Experimentally, CuAl0.5Ga0.5O2 (alloy, R-3m) at ambient pressure has a band gap of 2.84 eV (optical absorption). Calculations on Cu₂AlGaO₄ (space group #164) (under an applied pressure of 3 GPa) with HSEsol yield a theoretical energy band gap of 3.0 eV.

When unstrained TiB2 (P6/mmm) is measured, the volume is 8.55 Å³/atom (diffraction). With SevenNet-0 (machine-learned potential), we obtain for AlB2-type TiB₂ (space group #191) (-3% (112̄0) biaxial strain) a mean atomic volume of 8 Å^3/atom.

Calculations on AlFe3O6 (space group R3) with SevenNet-0 (machine-learned potential) yield a mean atomic volume of 10 Å^3/atom.

Calculations on CSi15 (space group Amm2) with GFN1-xTB (tight binding) (remark: without LO-TO splitting) yield a highest phonon wavenumber at q = 0 (without LO–TO splitting) of 523 cm-1.

With r2SCAN, we obtain for NiRu (space group #123) a density of electronic states g(E) within roughly 0.2 eV on either side of the Fermi level of 1.181 states/eV per atom and an average v_F of 4.282 10⁵ m/s.

Calculations on a nanosheet of HgI₂ with HSE06@PBE yield an EA of 4.0 eV.

Calculations on YScInN₃ (space group #156) with PBEsol yield a ρ of 6.353 g/cm³, a mean nearest-neighbour (NN) spacing of 2.306 Å, an a-axis lattice constant of 3.322 Å, a unit cell dimension c of 7.950 Å and an average nearest-neighbor distance at the 6-coordinate In site of 2.342 Å.

With MACE-MPA-0 (machine-learned potential), we obtain for Ba₂AlTaO₆ (space group #225) (starting from the Fm-3m structure) a VRH shear modulus G of 93.41 GPa, a Hill-averaged Young's modulus of 234.6 GPa, a C11 of 240.8 GPa, a C12 of 119.7 GPa, a C44 of 125.0 GPa and a Poisson's ratio from the Hill-averaged bulk and shear moduli of 0.256.

With PBE, we obtain for CoIrSi₂ (space group #123) (remark: doubtful: it includes the strain energy of another functional's geometry) an enthalpy of formation of -0.3 eV/atom.

Calculations on NbVP₂ (space group #44) (-3% (001) biaxial strain) with PBE yield a mean atomic volume of 14 Å^3/atom.

With r2SCAN+D3(BJ), we obtain for Al2TeSe (space group R3m) a mean atomic volume of 28 Å^3/atom.

With MACE-MPA-0 (machine-learned potential), we obtain for MgZn₅Te₆ (space group #8) an enthalpy of formation of -0.6 eV/atom.

Calculations on Cs2KSbI6 (space group Fm-3m) with PBEsol yield an electron effective mass m* of 0.36 m_e.

As measured, unstrained V4GaS8 (F-43m) has a saturation moment per atom of 0.062 μB. Calculations on V4GaS8 (space group F-43m) (+2.4% uniaxial strain along [001]) with HSE06 yield a net magnetic moment μ of 0.4 μB per atom.

With LDA, we obtain for SnPbSeTe (space group P4/mmm) (+3% uniaxial strain along [001], other dimensions held) a strain energy of 10.39 meV/atom and a uniaxial stress (tension positive) of 3.598 GPa.

Experiment gives Co (Fm-3m) a volume of 11.13 Å³/atom (291 K, diffraction). With PBE, we obtain for Co (space group Fm-3m) a mean atomic volume of 11 Å^3/atom.

Calculations on CaMgTe4 (space group P21/c) with PBE yield a theoretical direct band gap of 1.517 eV.

Calculations on a nanosheet of BAs with HSE06@PBE yield an EA of 3.9 eV.

With r2SCAN, we obtain for CaHg₂Sb₂ (space group #139) (under an applied pressure of 4 GPa) a density of electronic states g(E) within roughly 0.2 eV on either side of the Fermi level of 0.439 states/eV per atom.

With WC, we obtain for Fe3SSe2 (space group P-3m1) a theoretical energy band gap of 0.0 eV.

Calculations on KSc3VP4 (space group P-43m) (+2.4% biaxial strain in the (001) plane, other dimensions held) with PBEsol yield a density of electronic states g(E) within roughly 0.2 eV on either side of the Fermi level of 1.135 states/eV per atom, a strain energy of 9.949 meV/atom and an average in-plane stress (σ_xx + σ_yy)/2 (tensile > 0) of 2.357 GPa.

With LAK, we obtain for TiSnSi₂O₈ (space group #143) (under an applied pressure of 4 GPa) an electron effective mass m* of 1.10 m_e.

Calculations on HgGeSbBi (space group R3m) with PET-OMAD-S (machine-learned potential) (remark: without LO-TO splitting) yield a highest phonon wavenumber at q = 0 (without LO–TO splitting) of 189 cm-1.

With PBE, we obtain for Pt₄Ni₂Ge₂Si (space group #38) (-2% (001) biaxial strain) a density of electronic states g(E) within roughly 0.2 eV on either side of the Fermi level of 0.231 states/eV per atom.